According to PBEsol, from the optical spectrum, Pd6Y2B (Fm-3m) (wavelength: 633, thickness: 10) has a plasma frequency of the Drude term of 1.97 eV.
At the r2SCAN level, CsKHfCl6 (P63mc) shows an enthalpy of formation of -2.29 eV per atom.
In the lab, SiC (cubic, F-43m) shows a smallest direct gap of 6.0 eV (300 K). At the r2SCAN+rVV10 level, SiC (P-6m2) shows a theoretical smallest direct band-gap energy E_g,dir of 3.33 eV.
At the HSE06+D3 level, La2GeBr2 (R-3m) shows a magnetization M of 0.00 Bohr magnetons per atom.
According to r2SCAN, TiFeCoAl (P4/nmm) has an enthalpy of formation of -0.46 eV per atom.
At the r2SCAN level, Pt2YB (P6_222) shows an atomic volume of 16.3 A^3/atom.
At the r2SCAN+D4 level, AlGeTe (R-3m) shows an atomic volume of 28.3 A^3/atom.
According to r2SCAN+D4, La2O5C (Cmcm) has a volumetric mass density of 5.37 g/cm^3 and an energy relative to the most stable decomposition products of 22 meV/atom.
At the r2SCAN level, AlZnAu2 (Fm-3m) shows a spin polarization of the current (negative for minority spin) of 0.0 %, a smallest unscreened plasma frequency for any polarisation direction of 9.02 eV, a maximum directional plasma frequency ω_p,max of 9.02 eV, a ρλ product of 9.2 10⁻¹⁶ Ω m², a best-axis ρλ product of 9.2 10⁻¹⁶ Ω m² and a worst-axis ρλ product of 9.2 10⁻¹⁶ Ω m².
At the r2SCAN+rVV10 level, SnPbI4 (Pmm2) shows an atomic volume of 42.4 A^3/atom.
According to a fit to the RPA's screening (on r2SCAN's bands), In3TlBr4 (Amm2) has an inverse screening radius of 1.13 Å⁻¹.
At the r2SCAN level, ReBO4 (I4_1/amd) shows a magnetization M of 0.00 Bohr magnetons per atom.
At the r2SCAN level, GaAl4Sb5O20 (Cmmm) shows a magnetization M of 0.00 Bohr magnetons per atom.
At the r2SCAN level, W2NbB4 (Immm) shows a volumetric mass density of 12.14 g/cm^3, an energy relative to the most stable decomposition products of 7 meV/atom, a cohesive energy of 7.25 eV per atom and an electronic density of states at the Fermi level N(E_F) of 0.30 per eV per atom.
As measured, In2BaO4 (P21/c) has a volume of 14.68 Å³/atom (diffraction). At the r2SCAN+rVV10 level, In2BaO4 (Fd-3m) shows an atomic volume of 15.9 A^3/atom.
According to r2SCAN+rVV10, NbAgS2 (P6_3mc) has a magnetization M of 0.00 Bohr magnetons per atom.
According to r2SCAN, ErNb3C4 (P2/c) (remark: 4f moments left out) has a magnetization M of 0.00 Bohr magnetons per atom.
At the r2SCAN level, CsRbAu (Pnma) shows an atomic volume of 46.4 A^3/atom.
According to r2SCAN, Al16Cu9 (Fm-3m) has an enthalpy of formation of -0.21 eV per atom.
At the r2SCAN level, Ca(N3)2 (C2/c) shows a magnetization M of 0.00 Bohr magnetons per atom.
According to r2SCAN+rVV10, K6CoSe4 (P63mc) has a magnetization M of 0.00 Bohr magnetons per atom.
At the HSE06 level, ZnCd3Te4 (C2) shows a theoretical smallest direct band-gap energy E_g,dir of 1.72 eV.
At the r2SCAN level, Li2Be3Si (P-3) shows an atomic volume of 12.5 A^3/atom.
In the lab, YI3 (R-3) shows a density of 4.62 g/cm³ (trigonal). At the HSE06+D3 level, YI3 (R-3) shows a theoretical smallest direct band-gap energy E_g,dir of 3.82 eV, a volumetric mass density of 4.91 g/cm^3 and an energy relative to the most stable decomposition products of -201 meV/atom.
Measurements on Ir2YSi2 (P4/nmm) find a volume of 16.12 Å³/atom (293 K, diffraction). According to PBEsol, ThCr2Si2-type Ir2YSi2 has an atomic volume of 16.1 A^3/atom.
According to PBEsol, Ga5Si11As4 (R3m) has a PBEsol orientation-averaged coefficient of linear thermal expansion α at 300 K in the full quasiharmonic approximation of 3.1 10⁻⁶/K and a degree of compensation of positive thermal expansion by NTE modes at T = 300 K, calculated with PBEsol of 45 %.
At the at 0 K, r2SCAN+rVV10 level, AgSbP2Se6 (R3) shows a largest clamped electro-optic coefficient of 6.46 pm/V, a maximum clamped electro-optic figure of merit n³r of 194.5 pm/V and a max. n³r^S/ε (ε parallel to the field) of 10.69 pm/V.
Measurements on AgO (P21/c) find a density of 7.44 g/cm³ (298 K). According to r2SCAN, AgO (P4_2/mmc) (non-spin-polarized) has a volumetric mass density of 7.22 g/cm^3 and a cohesive energy of 2.93 eV per atom.
At the r2SCAN level, Ti5Tc2Zn (P4/mmm) (wavelength: 633, thickness: 10) shows a smallest principal plasma frequency ħω_p of 2.07 eV, a spectral reflectance at 633 nm of 50 %, a plasmonic FOM (−Re ε/Im ε) at 633 nm of 0.00, a lightness in CIE L*a*b* colour space of 77, a CIELAB red–green component of -1 and a b* (yellowness/blueness) of -2.
According to r2SCAN, Li2NaAsS4 (Pna2_1) has an enthalpy of formation of -0.93 eV per atom.
According to HSE06, Mo2TeS3 (P3m1) has a theoretical band gap E_g of 0.57 eV.
At the r2SCAN+rVV10 level, Ga2CdTe2Cl4 (P2/m) (remark: without LO-TO splitting) shows a highest Γ-point phonon frequency of 401 cm⁻¹.